{"formula": "NbWMo14", "sg": "P4/mmm", "xc": "r2SCAN+SOC", "density of states within about 0.4 eV of the Fermi level [states/eV per atom]": 0.542}
{"formula": "TiWRu6Al4", "sg": "Pmmm", "xc": "BEEF-vdW", "remark": "doubtful: it includes the strain energy of another functional's geometry", "formation energy [eV per atom]": -0.63}
{"formula": "AuAg", "sg": "P-6m2", "case": "(11-20) surface, 4.3 Å film", "xc": "DFT (PBEsol)", "work function [eV]": 5.00}
{"formula": "Mg3Rh3In", "sg": "R-3m", "case": "neutral In-on-Mg antisite, 28-atom cell", "xc": "r2SCAN meta-GGA", "mean outward shift of the defect site's first shell of neighbours [Å]": 0.001, "largest shift of a host atom [Å]": 0.051}
{"formula": "Co2AgAl (11-20)", "sg": "P3m1", "case": "6.7 Å slab", "xc": "r2SCAN meta-GGA", "mean distance to the nearest neighbour [Å]": 2.440, "distance between the film's outermost nuclei [Å]": 5.845, "shortest distance between two atoms [Å]": 2.293}
{"formula": "Ge2BiInTe5", "sg": "P3m1", "xc": "r2SCAN+SOC", "density of states within about 0.4 eV of the Fermi level [states/eV per atom]": 0.284}
{"formula": "Hf4BN2", "sg": "Cmcm", "case": "H(i)^×, 42-atom host supercell, chemical potentials taken from the elemental phases", "xc": "DFT (PBEsol)", "formation energy [eV]": -0.77}
{"formula": "NpS2", "sg": "P4/nmm", "case": "Sb substituting for S (5-fold site), 12.5% Sb", "xc": "r2SCAN meta-GGA", "density of states within about 0.4 eV of the Fermi level [states/eV per atom]": 0.672, "spin polarisation near the Fermi level [%]": 44.14, "net spin moment of the cell [μB]": 12.26, "largest spin moment on one atom [μB]": 3.293}
{"formula": "In2Al3P4Sb", "sg": "Cm", "xc": "DFT (PBEsol)", "shear modulus (Hill average) [GPa]": 35.85, "Young's modulus (Hill average) [GPa]": 92.02, "Poisson's ratio (Hill average)": 0.283, "Vickers hardness (empirical estimate) [GPa]": 5.413, "longitudinal speed of sound in a polycrystal [km/s]": 5.525}
{"formula": "CuC4NH3I", "sg": "P-1", "case": "2D sheet, N = 2 layers", "experiment": "bulk CuC4NH3I (P-1): band gap = 2.28 eV (powder, diffuse reflectance)", "xc": "HSE06+D3", "calculated band gap [eV]": 1.90}
{"formula": "ScZrRuCo", "sg": "P4mm", "case": "Hf(Sc), 1 of 8 replaced", "xc": "DFT (PBEsol)", "density of states within about 0.4 eV of the Fermi level [states/eV per atom]": 0.530, "net spin moment of the cell [μB]": 0.000, "largest spin moment on one atom [μB]": 0.000}
{"formula": "YAlCO (11-20)", "sg": "P63mc", "case": "8.6 Å slab", "xc": "DFT (PBEsol)", "calculated band gap [eV]": 1.22}